First-principles data

Bi2 Rh1 (P2₁/c, no. 14), +3% biaxial strain in the (001) plane | GGA-PBEsol | volume 25.0 Å³ per atom; vs measured: unstrained Bi2 Rh1 (P21/c): volume = 24.14 Å³/atom (diffraction)
Hf3 Se8 V1, nanosheet, -1.6% biaxial strain in its plane | revPBE (remark: doubtful) | work function Φ 5.03 eV
rock-salt HfN (Fm3̄m, no. 225), -2.4% biaxial strain in the (001) plane | optB88-vdW | D(E) averaged from about 0.2 eV below to about 0.2 eV above E_F 0.287 states/eV per atom | average Fermi velocity 11.26 10⁵ m/s | elastic strain energy 30.49 meV/atom | direction-averaged in-plane stress σ_ip (positive for tension) -18.90 GPa
Ta1 W1 (Cmmm, no. 65), -2.25% uniaxial strain along [001] | GGA-PBE | unit cell dimension a 3.268 Å | b lattice parameter 4.654 Å | c-axis length 4.453 Å | crystal density 17.89 g/cm3 | mean distance to the closest neighbouring atom 2.762 Å | shortest Ta nearest-neighbour distance 2.762 Å